DFT results

Task: estimate the DFT-PBE result for TiNb2TaSi4 (Pmm2) (+2% uniaxial strain along [100], other dimensions held).
Answer: electronic DOS in a window of about ±0.2 eV centered on the Fermi energy 0.483 states/eV per atom

Q: What does PET-MAD-S 1.6 (machine-learned potential) give for tetragonal CdF2 (P42/mnm, no. 136) (+2.4% (001) biaxial strain)?
A: The ΔE vs. the undeformed cell is 4.649 meV per atom and the mean in-plane stress σ_∥ (positive = tensile) is 2.018 GPa.

Task: estimate the WC result for tetragonal Y2AuO4 (I4/mmm, no. 139).
Answer: polycrystalline shear modulus in the Voigt-Reuss-Hill approximation 33.18 GPa, Hill-averaged Young's modulus 92.73 GPa, C11 364.5 GPa, C12 181.5 GPa, C13 42.80 GPa and C33 204.5 GPa

Task: estimate the DFT-PBEsol result for Ta3Pb (Pm-3n).
Answer: E_form 0.24 eV atom⁻¹

Q: What does bond-order (force field) give for trigonal CdZnTe2 (P3m1, no. 156) (+2% biaxial strain parallel to (0001), zero out-of-plane strain)?
A: The ΔE vs. the undeformed cell is 8.062 meV per atom and the mean in-plane stress σ_∥ (positive = tensile) is 1.988 GPa.

Task: estimate the HSE06@PBE result for monoclinic LiSb3O8 (P21/c, no. 14) (under 3 GPa).
Answer: theoretical bandgap energy 3.01 eV

Task: estimate the LDA (VWN) result for rhombohedral SnCSi6 (R3m, no. 160) (+1.5% (0001) biaxial strain).
Answer: theoretical bandgap energy 0.00 eV

Task: estimate the MACE-MPA-0 (machine-learned potential) result for TiSiN2O (Cc) (-1.2% biaxial strain in the (010) plane).
Answer: mean atomic volume 14.3 Å³/atom

Task: estimate the HSE06@PBE result for A-type Lu2O3 (P-3m1) (+0.75% biaxial strain in the (0001) plane).
Answer: theoretical bandgap energy 5.78 eV
As measured, unstrained Lu2O3 (Ia-3) has a band gap of 5.5 eV (optical edge).

Q: What does DFT-PBEsol give for monoclinic InScN2 (Cm, no. 8)?
A: The bulk modulus K is 136 GPa.

Task: estimate the DFT (LDA) result for Ta2Nb3TiC6 (Pm) (-3.6% uniaxial strain along [010], other dimensions held).
Answer: electronic DOS in a window of about ±0.4 eV centered on the Fermi energy 0.331 states/eV per atom

Q: What does DFT-PBE give for trigonal CdZnS2 (P3m1, no. 156) (-2.4% (0001) biaxial strain)?
A: The mean atomic volume is 22.2 Å³/atom.

Q: What does DFT-r2SCAN give for spinel FeIn2S4 (without spin polarization)?
A: The electronic DOS in a window of about ±0.4 eV centered on the Fermi energy is 0.793 states/eV per atom.

Task: estimate the DFT-PBEsol result for PbGeSTe (Pmm2).
Answer: mean atomic volume 26.6 Å³/atom

Q: What does DFT-r2SCAN give for a sheet of BiTeCl?
A: The electron affinity χ is 4.13 eV.

Task: estimate the DFT-PBEsol result for trigonal Ag5InAsO6 (P312, no. 149).
Answer: mean atomic volume 13.2 Å³/atom